Computed values

Ga7N2P5 [I-4m2, no. 119] by PBEsol → me* 0.08 mₑ
α-lithium nitride, under biaxial strain of +2% in the (0001) plane by GW (G0W0@PBE) → calculated VBM–CBM gap 1.72 eV; vs observed: unstrained Li3N (P6/mmm): band gap = 2.2 eV (300 K)
AuI [Cmcm] by r²SCAN+D3(BJ) (remark: doubtful: it relaxed to a cell whose proportions differ from the given one's by over 8%) → mean atomic volume 33.9 Å³/atom; vs observed: AuI (P42/ncm): volume = 32.48 Å³/atom (diffraction)
PbSrTeO6 [P312, no. 149] by HSE06 → calculated minimum direct band gap 3.547 eV
ordered In0.75Ga0.25Sb [I-42m, no. 121], uniaxial strain ε = -2% along [110] by MS1 → calculated VBM–CBM gap 0.00 eV
Al5Cu6Ta [Cmmm, no. 65], under biaxial strain of +1.6% in the (001) plane by optB86b-vdW → average DOS within approximately ±0.4 eV of the Fermi level 0.407 states/eV per atom
TiW2Mo4Al [R-3m], R-3m order with 50% unlike pairs by r²SCAN+rVV10 → calculated VBM–CBM gap 0.00 eV
Al3BNP3 [Cm, no. 8] by r²SCAN → lattice parameter a 11.68 Å, unit-cell parameter b 3.503 Å, lattice parameter c 6.172 Å, calculated density 2.646 g/cm3, mean nearest-neighbor separation 1.986 Å, conventional unit-cell parameter β 99.04 °
C14H12N2S4 [P-1, no. 2] by r²SCAN (remark: doubtful) → me* 2.19 mₑ
AgLiCs2Br2Cl2 [Pmm2, no. 25] by PBEsol → median optical excitation energy 8.466 eV
PdHgCu3 [C2/c] by r²SCAN+rVV10 → average DOS within approximately ±0.2 eV of the Fermi level 0.284 states/eV per atom
marcasite iron ditelluride by MACE-MPA-0 (machine-learned potential) (remark: without LO-TO splitting) → highest optical phonon frequency at Γ 253 cm⁻¹